Computed values

When Ga₅AgS₈ in F-43m is calculated with PET-MAD-S 1.6 (machine-learned potential), the Voigt–Reuss–Hill shear modulus is 14.47 GPa, the polycrystalline Young's modulus (Hill) is 41.03 GPa, the C11 is 84.14 GPa, the C12 is 82.77 GPa, the C44 is 44.98 GPa and the Poisson's ratio (Voigt–Reuss–Hill average) is 0.418.
When Cs₂KRbCa₄Sb₄ in I4mm ([100] axis strained by -1.5%, remaining dimensions unchanged) is calculated with r2SCAN, the E_strain is 1.162 meV atom⁻¹ and the uniaxial stress (tension positive) is -0.599 GPa.
We ran PBEsol on Cd2Zn3S3Se2 in Imm2 (+2% biaxial strain in the (010) plane) (remark: without LO-TO splitting) and found that its top zone-centre optical mode is 298 1/cm.
When ScInAlN₃ in P3m1 (ε_[1-100] = -1.5%, uniaxial) is calculated with r2SCAN (remark: without LO-TO splitting), the top zone-centre optical mode is 691 1/cm.
We ran r2SCAN on Sr₂AgSi in Amm2 and found that its density of states within about 0.2 eV of the Fermi energy is 0.578 states/eV per atom, its mean Fermi velocity ⟨vF⟩ is 3.402 10⁵ m/s, its isotropically averaged Drude plasma energy is 2.724 eV and its direction-averaged ρλ is 27.42 10⁻¹⁶ Ω m².
We ran HSE06 on K3Na6As2P in Immm (-3% biaxial strain in the (010) plane) (remark: without LO-TO splitting) and found that its top zone-centre optical mode is 212 1/cm.
When TiIrGe in P-6m2 (ε_[0001] = -1.5%, uniaxial) is calculated with PBEsol (remark: without LO-TO splitting), the top zone-centre optical mode is 265 1/cm.
When Al2BP3 in I-4m2 is calculated with AM05, the harmonic mean of the directional hole effective masses is 0.336 m₀.
We ran LDA on PbGeP₂ in I-42d and found that its wavenumber of the lowest-lying optical phonon at the Brillouin zone centre (negative if imaginary) is 51.19 1/cm.
We ran PBEsol on KCa₂InCl₆ in R3 and found that its wavenumber of the lowest-lying optical phonon at the Brillouin zone centre (negative if imaginary) is 51.80 1/cm, its ε∞ (isotropic average) is 3.121, its direction-averaged n(0) is 1.766 and its birefringence (ne − no) is -0.024.
We ran HSE12s on NiAs-type aluminum phosphide in P6₃/mmc (at p = 2 GPa) and found that its density of states within about 0.2 eV of the Fermi energy is 0.099 states/eV per atom.
We ran HSE06 on CdHgZn₂Te₄ in Cm (ε_[100] = +2%, uniaxial) and found that its mean atomic volume is 32.3 A^3/atom.
We ran evGW0@r²SCAN on CsScTe₂ in R-3m and found that its calculated bandgap is 2.36 eV.
When ScAgCd₂ in Fm-3m is calculated with HSE06, the wavenumber of the lowest-lying optical phonon at the Brillouin zone centre (negative if imaginary) is 103.1 1/cm.
When lanthanum diselenide (LaSe₂) in Immm is calculated with HISS+SOC, the calculated bandgap is 2.16 eV. As measured, LaSe2 (P21/c) has a band gap of 1.06 eV (film, optical transmission).
We ran PBEsol on Cd₂Mg₂SeTe₃ in P3m1 (+4.5% shear deformation between [1-100] and [11-20]) (remark: doubtful) and found that its ε∞ (isotropic average) is 6.782 and its direction-averaged n(0) is 2.604.
When Pb6SiO8 in F-43m is calculated with r2SCAN, the mean atomic volume is 20.1 A^3/atom.
When MoAu in Cmme is calculated with LDA, the formation energy is 0.14 eV/atom.
We ran PBEsol on Ru₂NiAl₂ in I4mm and found that its calculated bandgap is 0.00 eV.
When AgCoP in P4/nmm is calculated with PET-OMat-S (machine-learned potential), the bulk modulus B0 is 114 GPa.
When MoCo₆Ga in P4/mmm is calculated with r2SCAN (remark: doubtful: the reference from which the result counts may be unsound), the formation energy is 0.14 eV/atom.
We ran HSE06 on ZnCd₃SSe₂Te in Cm (ε_[010] = +1%, uniaxial) and found that its wavenumber of the lowest-lying optical phonon at the Brillouin zone centre (negative if imaginary) is 35.90 1/cm.
When Nb₄CN₃ in Amm2 is calculated with r2SCAN, the formation energy is -1.09 eV/atom.
We ran PBEsol on Li4HF3 in Pm-3m (+1.5% shear strain between [110] and [001]) and found that its E_strain is 0.327 meV atom⁻¹ and its shear stress σs is 0.865 GPa.